Simulation summary

Calculations on Zr6Fe14Co8Zn (Fm-3m) with DFT (r2SCAN) yield a formation energy from the elements of -0.2 eV atom⁻¹.
Calculations on monoclinic Al1 Ba1 Ca1 F7 (C2/m) with DFT (r2SCAN) yield an atomic volume of 13 Å^3/atom. In experiments on Al1 Ba1 Ca1 F7 (P2/c), the volume is 13.59 Å³/atom (293 K, diffraction).
Calculations on CaNi5 (P63mc) with DFT (r2SCAN) yield a crystallographic density Dx of 7.08 g cm⁻³, a formation energy with respect to competing phases of 161 meV/atom, an atomization energy per atom of 4.14 eV atom⁻¹ and a density of states at the Fermi level of 1.16 per eV per atom. As measured, CaNi5 (CaCu5 type, P6/mmm) has a density of 6.61 g/cm³ (calculated from lattice parameters).
With r2SCAN+rVV10, we obtain for tetragonal Ba4 O1 P2 (I4/mmm) a formation energy from the elements of -1.7 eV atom⁻¹.
Calculations on monoclinic Au1 Br4 Rb1 (P2_1/c) with r2SCAN with spin-orbit coupling yield an electronic band gap Eg at the r²SCAN+SOC level of 1.60 eV.
With r2SCAN+rVV10, we obtain for K2BaCrCl6 (P-1) a crystallographic density Dx of 2.89 g cm⁻³ and an atomization energy per atom of 3.81 eV atom⁻¹.
With DFT-PBEsol, we obtain for monoclinic Hf1 O2 (C2/m) a net magnetization of 0.0 μB per atom.
With r2SCAN+rVV10, we obtain for Tl2C6S (P-3m1) a compression modulus of 65 GPa.